First-principles data

According to OFR2, InGaN₂ [P3̄m1] (on the lattice of InAlN2) has a calculated band gap Eg of 0.53 eV. As measured, In0.5Ga0.5N (alloy, wurtzite, P63mc) has a band gap of 1.75 eV (film, 295 K, optical absorption).